DFT (PBE) predicts that beta-GaAlO3 (+1.5% uniaxial strain along [010]) has a mean atomic volume of 10.5 A^3/atom.
DFT-LDA predicts that SnSiGe2 (space group P3m1) (-1.5% uniaxial strain along [11-20]) has a mean atomic volume of 24.1 A^3/atom.
PBE+U predicts that titanium sesquioxide (space group R-3m, #166) (at 3 GPa) has a mean atomic volume of 19.7 A^3/atom. When Ti2O3 (R-3c) at ambient pressure is measured, the volume is 10.53 Å³/atom (diffraction).
DFT (PBE) predicts that Ca2BiTaO6 (space group I4/m) has a mean atomic volume of 14.4 A^3/atom.
DFT-LDA gives Ge2Bi2Te5 (space group R3m, #160) (+1.5% biaxial strain in the (0001) plane) a mean atomic volume of 30.8 A^3/atom.
PET-OMat-S (machine-learned potential) gives zinc-blende SnC (space group F-43m) a mean atomic volume of 16.4 A^3/atom.
DFT (PBE) gives SrBaZr2O6 (space group P4/mmm) a mean atomic volume of 14.9 A^3/atom.
CHGNet 0.3.0+D3(BJ) (machine-learned potential) gives W2MoS6 (space group Cm, #8) (-1.2% biaxial strain in the (001) plane) a mean atomic volume of 17.3 A^3/atom.
DFT (PBE) predicts that MnVN2 (space group R-3m, #166) (-3% uniaxial strain along [11-20]) has a mean atomic volume of 8.6 A^3/atom.
PBE+D3(BJ) predicts that TaSn2S3Se3 (space group P3m1, #156) has a mean atomic volume of 22.5 A^3/atom.
PBE+U predicts that NaGd4FeO8 (space group Cmmm, #65) has a mean atomic volume of 13.2 A^3/atom.
DFT (PBE) gives vanadium mononitride (space group Fm-3m, #225) a mean atomic volume of 8.7 A^3/atom. Experiment gives it a volume of 8.77 Å³/atom (diffraction).
DFT (PBE) gives YNi5Sn (space group Pnma, #62) a mean atomic volume of 14.3 A^3/atom.
PET-OMat-S (machine-learned potential) predicts that AuGaS2 (space group R-3m, #166) has a mean atomic volume of 21.0 A^3/atom.
DFT (PBE) gives ErHF (space group F-43m, #216) (at 12 GPa) a mean atomic volume of 12.1 A^3/atom.
PET-OMAD-S (machine-learned potential) predicts that CdZn2S3 (space group P3m1, #156) has a mean atomic volume of 21.0 A^3/atom.
PET-OMat-S (machine-learned potential) predicts that BaBi2 (space group Cmcm, #63) has a mean atomic volume of 38.5 A^3/atom.
CHGNet 0.3.0 (machine-learned potential) gives TiSi2O6 (space group C222, #21) (-1% biaxial strain in the (001) plane) a mean atomic volume of 15.9 A^3/atom.
SevenNet-0 (machine-learned potential) gives MgTa2O6 (space group P42/mnm) a mean atomic volume of 11.7 A^3/atom. In experiments on MgTa2O6 (P42/mnm), the volume is 11.38 Å³/atom (diffraction).
PET-OMAD-S (machine-learned potential) predicts that MgAg2Al (space group Fm-3m) has a mean atomic volume of 16.6 A^3/atom.
MACE-MPA-0 (machine-learned potential) predicts that magnesium metagermanate (space group C2/m, #12) (+1% biaxial strain in the (001) plane) has a mean atomic volume of 11.5 A^3/atom. Measurements on unstrained MgGeO3 (C2/c) find a volume of 10.88 Å³/atom (293 K, diffraction).
r2SCAN meta-GGA gives SnSi3CGe3 (space group Pmm2, #25) a mean atomic volume of 19.4 A^3/atom.
PBE+U gives Ca3Mn4BiO12 (space group Pm, #6) a mean atomic volume of 11.3 A^3/atom.
DFT (PBE) gives tin(IV) nitride (space group I-43d, #220) a mean atomic volume of 15.3 A^3/atom.